compound  symmetry  case  theory  remark  result  experimental value
CO₂ (carbon dioxide)  Pnma, orthorhombic  at 1 GPa  HSE06+D3  -  cell parameter a 8.885 Å; cell parameter along the b axis 5.106 Å; c-axis lattice parameter 3.656 Å; volumetric mass density 1.762 g/cc; mean NN distance 1.162 Å; d_min(O–first shell) 1.162 Å  CO2 (solid, Pa-3) at ambient pressure: density = 1.562 g/cm³ (194.65 K, dry ice)
Hf2S2SeTe  Pm  -  r2SCAN+rVV10  -  volume 25.4 Å^3/atom  -
MnPtAg₂  P4/mmm, tetragonal  at 2.5 GPa  HSE  -  calculated band gap 0.00 eV  -
La₂Pd  R-3m, rhombohedral  -  GGA-PBEsol  -  volumetric mass density 7.085 g/cc; mean NN distance 2.924 Å; cell parameter a 4.380 Å; c-axis lattice parameter 16.26 Å; mean distance between the palladium site and the 6 closest atoms 2.924 Å  -
Ru₂Sb₃  R-3c, rhombohedral  -  PBEsol+DMFT  -  largest persistent d-electron local moment in the paramagnet 0.084 μ_B; maximum short-time (τ = 0) d-shell moment 1.423 μ_B; quasiparticle mass enhancement 1.116  -
CaRh₃Sn₂  P6/mmm, hexagonal  on the lattice of CaRh3Ge2  PBEsol+DMFT  -  largest persistent d-electron local moment in the paramagnet 0.000 μ_B; maximum short-time (τ = 0) d-shell moment 1.064 μ_B; quasiparticle mass enhancement 1.067  -
Zr₃Au₂In  P4/mmm, tetragonal  -  PET-MAD-S 1.6 (machine-learned potential)  -  ΔEf -0.47 eV atom⁻¹  -
Ca₂AuO₂Cl  R-3m, rhombohedral  -  DFT-LDA  -  ΔEf -2.40 eV atom⁻¹  -
GeSiO₄  Fdd2, orthorhombic  -1.5% uniaxial strain along [001]  MS0  -  harmonic mean of the directional hole effective masses 2.950 m_0  -
Sc₄BiSe₃  Pmmm, orthorhombic  -  GGA-PBEsol  -  volume 21.3 Å^3/atom  -
Mo₂Au  I4/mmm, tetragonal  at 15 GPa  r²SCAN  -  cell parameter a 2.636 Å; c-axis lattice parameter 13.18 Å; volumetric mass density 14.10 g/cc; mean NN distance 2.636 Å; d_min(Au–first shell) 2.636 Å; maximum distance from Au to its first-shell neighbors 2.876 Å  -
MgCdAgInS₄  Cm, monoclinic  +3.6% shear strain between [001] and [010]  MS0  -  median energy of optical excitations 6.207 eV  -
AgBi2S3F  P21/m  -  GGA-PBEsol  -  median energy of optical excitations 3.095 eV  -
Ga₇P₄As₃  R3m, rhombohedral  -  MACE-MPA-0 (machine-learned potential)  -  compression modulus 75 GPa  -
In₂Al₃N₅  C2/m, monoclinic  +1% biaxial strain in the (001) plane  TM  -  conduction-band effective mass 0.21 m_0  -
Mn₂Fe₂Co₃  Cm, monoclinic  -  PBEsol+DMFT  -  largest persistent d-electron local moment in the paramagnet 1.889 μ_B; maximum short-time (τ = 0) d-shell moment 2.644 μ_B  -
SrNbNO2  I4/mcm  -  HSE  -  calculated band gap 1.39 eV  band gap = 1.8 eV (perovskite, powder, UV-vis diffuse reflectance spectroscopy)
Hf₄SnS₇Se₃  P3m1, trigonal  +0.8% uniaxial strain along [11-20]  HSE06+D3  -  calculated smallest direct gap 2.123 eV; strain energy Es 0.556 meV atom⁻¹; uniaxial tensile stress (negative in compression) 1.031 GPa  -
As₃N₅  C2/c, monoclinic  -  SCAN  -  calculated smallest direct gap 2.133 eV  -
ScInS₂  P6₃/mmc, hexagonal  -1% biaxial strain in the (10-10) plane  MGGAC  -  calculated smallest direct gap 1.784 eV  -
BaRh3Cu2  P6/mmm  -  r²SCAN  -  compression modulus 130 GPa  -
Au2Al2SeS3  C2  -  PET-MAD-S 1.6 (machine-learned potential)  -  ΔEf -0.71 eV atom⁻¹  -
C₁₂H₁₂CrO₆  R3, rhombohedral  -  HSE06+D3(BJ)  doubtful: the result may have an error that comes from the set-up or the analysis  conduction-band effective mass 3.93 m_0  -
WTiSn2Se8  C2/m  -1% biaxial strain in the (001) plane  MACE-MPA-0 (machine-learned potential)  -  volume 25.5 Å^3/atom  -